With revTPSS, we obtain for cubic perovskite KTaO3 a longitudinal velocity of sound of 7.32 km/s, a shear wave velocity of 4.31 km/s and a Debye temperature TD of 602 K. In experiments on it, the Debye temperature is 311 K (single crystal).
Calculations on Heusler Co2FeGe with HSE06+D3 yield an E_form of -0.37 eV atom⁻¹. Experimentally, it has a formation enthalpy of -0.1202 eV/atom (powder, 298 K, high-temperature direct synthesis calorimetry).
With optB86b-vdW, we obtain for YVO4 (I41/amd) a V/N of 13.3 Å³ per atom. In the lab, it shows a volume of 13.28 Å³/atom (diffraction).
Calculations on B1 LiCl with HSE yield an elastic stiffness coefficient c33 of 55.9 GPa, an elastic stiffness coefficient c44 of 26.8 GPa and an elastic stiffness coefficient c66 of 26.8 GPa. Measurements on LiCl (Fm-3m) find a C44 of 24.6 GPa (NaCl structure, single crystal, 298 K, adiabatic, ultrasonic).